| Formula | Symmetry | Case | lab value | Theory | Remark | Result |
|---|---|---|---|---|---|---|
| CaLa2Cu2O6 | I4/mmm | (101) facet, film thickness 11.1 Å | - | r2SCAN+D3(BJ) | - | E_vac − EF 4.27 eV |
| CsCdInP2 | C2/m | (100) surface, 13.7 Å film | - | rev-vdW-DF2 | - | valence band maximum below the vacuum level 3.72 eV |
| Pt8Sn | I4/mmm | (001) facet, film thickness 5.9 Å | - | HSE12s | - | calculated band-gap energy 0.00 eV |
| Sn2Ge3Te5 | Cm | (010) facet, film thickness 4.3 Å | - | r²SCAN | - | calculated band-gap energy 0.55 eV |
| zeta-Cu10Sn3 | P63/m | - | - | SOGGA | - | density of electronic states g(E) within roughly 0.4 eV on either side of the Fermi level 0.230 states/eV per atom |
| Hf2Ti5N7 | R-3m | - | - | r²SCAN | - | formation energy from the elements -1.90 eV per atom |
| In3Se4 | Fd-3m | - | - | PET-MAD-S 1.6 (machine-learned potential) | - | formation energy from the elements -0.63 eV per atom |
| Na2SnBr4 | Cmmm | point defect Tl_{Sn}, 1 in every 4 substituted | - | PBEsol | doubtful: the moment doesn't fit the electron count, so bands are partly filled on this k-mesh | total magnetic moment per cell 0.778 μB; highest spin moment of any atom 0.194 μB |
| GeTe2 | I-42d | - | - | PBEsol | - | formation energy from the elements 0.04 eV per atom |
| P | Amm2 | point defect v_{P}^× (site 1 of 4), 24 atoms per supercell | undoped P (orthorhombic layered black phosphorus, Cmce): band gap = 0.3 eV (electrical measurements) | HSEsol | doubtful: the moment doesn't fit the electron count, so bands are partly filled on this k-mesh | calculated largest energy gap near the Fermi level 1.578 eV; calculated HOMO-LUMO energy gap ΔEHL 0.000 eV; total magnetic moment per cell 0.749 μB; highest spin moment of any atom 0.069 μB |
| ZrTi4Ir | C2/m | - | - | r²SCAN | - | formation energy from the elements -0.39 eV per atom |
| Ti5Mo3 | Pmm2 | point defect Mo_{Ti}^× (site 4 of 4), 32 atoms per supercell | - | PBEsol | - | density of electronic states g(E) within roughly 0.4 eV on either side of the Fermi level 1.396 states/eV per atom |
| Ti2TaSn | P4/mmm | (110) facet, film thickness 7.2 Å | - | r²SCAN | - | specific surface energy 1.73 J m⁻² |
| V5Se2S2 | C2/m | (001) facet, film thickness 19.3 Å | - | PBEsol | - | calculated band-gap energy 0.00 eV |
| Cr2WMoN4 | P3m1 | - | - | TM | - | density of electronic states g(E) within roughly 0.4 eV on either side of the Fermi level 0.623 states/eV per atom |
| Heusler FeCo2Ge | Fm-3m | point defect Sb_{Ge}, 1 in every 8 substituted | - | PBEsol | - | density of electronic states g(E) within roughly 0.4 eV on either side of the Fermi level 1.156 states/eV per atom; total magnetic moment per cell 43.43 μB; highest spin moment of any atom 2.804 μB |
| MoSCl3 | P-1 | point defect As_{S}, 1 in every 8 substituted | - | rVV10 | - | total magnetic moment per cell 7 μB; highest spin moment of any atom 0.739 μB |
| Zr3Cr2N5 | C2/m | (100) surface, 17.5 Å film | - | HSE06 | - | density of electronic states g(E) within roughly 0.2 eV on either side of the Fermi level 0.177 states/eV per atom; near-EF spin polarization -51.43 %; highest spin moment of any atom 2.951 μB |
| M-type GdTaO4 | C2/c | point defect Sc_{Gd}, 1 in every 4 substituted | - | N12 | - | total magnetic moment per cell 21 μB; highest spin moment of any atom 6.751 μB |
| Nb2Mo2C3 | C2/m | point defect Hf_{Nb}, 1 in every 8 substituted | - | PET-MAD-S 1.6 (machine-learned potential) | - | ΔE_sub -0.82 eV |
| K2BiSbS2Se2 | Cm | - | - | TM | doubtful: it includes the strain energy of another functional's geometry | formation energy from the elements -0.81 eV per atom |
| MoPt3Cu2 | P4/mmm | - | - | optPBE-vdW | - | calculated band-gap energy 0.00 eV |
| Zr5Ru4Ni | P4/mmm | - | - | MACE-MPA-0 (machine-learned potential) | - | cell volume per atom 17.5 Å3/atom |
| Y2AuSi2 | P4/mbm | (100) facet, film thickness 10.2 Å | - | BLYP | - | density of electronic states g(E) within roughly 0.2 eV on either side of the Fermi level 0.556 states/eV per atom |
| ScAl4N5 | Cm | point defect O_{N} (site 4 of 5), 1 in every 15 substituted | Al0.8Sc0.2N (alloy, P63mc): band gap = 5.0 eV (film, absorption edge from spectroscopic ellipsometry) | DD-r2SCANH | - | calculated largest energy gap near the Fermi level 4.315 eV; calculated HOMO-LUMO energy gap ΔEHL 0.000 eV |
| CrIr3 | Pm-3m | (311) facet, film thickness 5.7 Å | - | r²SCAN | - | E_vac − EF 4.71 eV |
| Ag4InBi | F-43m | point defect Ag_{In}^×, 24 atoms per supercell | - | PBEsol | - | calculated HOMO-LUMO energy gap ΔEHL 0.000 eV |
| MoRuRhCo | Pm | neutral Ru vacancy (next to 2 Co, 4 Mo, 4 Rh and 2 Ru), 32-atom cell | - | PBEsol | - | density of electronic states g(E) within roughly 0.4 eV on either side of the Fermi level 0.862 states/eV per atom |
| Ga4N2PSb | Pmm2 | point defect Ga_{Sb}^×, 32 atoms per supercell | - | r²SCAN | - | density of electronic states g(E) within roughly 0.4 eV on either side of the Fermi level 0.120 states/eV per atom |
| ZrTaW2C4 | P21/m | - | - | r2SCAN+SOC | - | density of electronic states g(E) within roughly 0.4 eV on either side of the Fermi level 0.236 states/eV per atom |
| SrNiSiN | P4/nmm | (100) facet, film thickness 3.7 Å | - | SevenNet-0 (machine-learned potential) | - | specific surface energy 0.78 J m⁻² |
| BaCuSn | C2/m | (110) surface, 16.6 Å film | - | r²SCAN | - | calculated band-gap energy 0.00 eV |